Calculated properties

When orthorhombic Hg$_{3}$Cd$_{2}$Se$_{2}$Te$_{3}$ (space group Imm2) ((001)-plane biaxial strain: +3%) is calculated with PET-OMat-S (machine-learned potential), the volume is 34.7 Å³ per atom.
Experiment gives unstrained SiO2 (P41212) a highest zone-centre phonon of 1196 cm⁻¹ (powder, infrared spectroscopy). When alpha-cristobalite SiO2 (space group P41212) (+1.5% biaxial strain in the (001) plane) is calculated with DFT-r2SCAN (remark: without LO-TO splitting), the highest zone-center phonon is 1205 cm⁻¹.
We ran DFT (LDA) on trigonal Ga$_{3}$PAsSb (space group P3m1) and found that its lowest optical phonon at the zone centre (negative if imaginary) is 44.70 cm⁻¹.
Measurements on unstrained TiSi2 (Fddd) find a band gap of 0 eV (a metal, no gap). When C54 titanium disilicide (uniaxially strained by +2.4% along [100]) is calculated with DFT (LDA), the calculated band gap is 0.00 eV.
We ran r²SCAN+rVV10 on monoclinic GaAlInSc$_{2}$N$_{5}$ (space group Cm) and found that its calculated band gap is 2.16 eV.
We ran GFN1-xTB (tight binding) on orthorhombic Co$_{4}$GeSi$_{3}$ (space group Pmc2$_{1}$) (remark: doubtful: it relaxed to a cell whose proportions differ from the given one's by over 8%) and found that its volume is 12.7 Å³ per atom.
Experiment gives PtCs2C2 (P-3m1) a volume of 28.71 Å³/atom (diffraction). We ran CHGNet 0.3.0 (machine-learned potential) on trigonal PtCs$_{2}$C$_{2}$ (space group P$\bar{3}$m1) and found that its volume is 31.1 Å³ per atom.
We ran DFT-r2SCAN on trigonal Al$_{2}$NP (space group P3m1) (at p = 10 GPa) and found that its volume is 13.9 Å³ per atom.
We ran SevenNet-l3i5 (machine-learned potential) on rhombohedral SnPb$_{4}$S$_{4}$Se (space group R3m) ((11$\bar{2}$0) in-plane biaxial strain of -2.4%, no out-of-plane cell relaxation) and found that its energy relative to the unstrained cell is 12.31 meV/atom and its mean in-plane stress, positive in tension is -3.187 GPa.
When InGaN2 (space group R3m) is calculated with PBE+D3(BJ), the volume is 13.8 Å³ per atom.
When rhombohedral SZO (space group R3m) is calculated with GW (G0W0@LDA), the calculated band gap is 5.39 eV.
When orthorhombic MoNb$_{3}$O$_{8}$ (space group C222) (uniaxially strained by -1.5% along [001]) is calculated with DFT-PBEsol, the lattice constant a is 5.706 Å, the lattice constant b is 8.585 Å, the lattice constant c is 5.579 Å, the density is 6.108 g/cm³, the mean distance to the nearest neighbour is 1.981 Å and the shortest distance from O to its first shell of neighbours is 1.942 Å.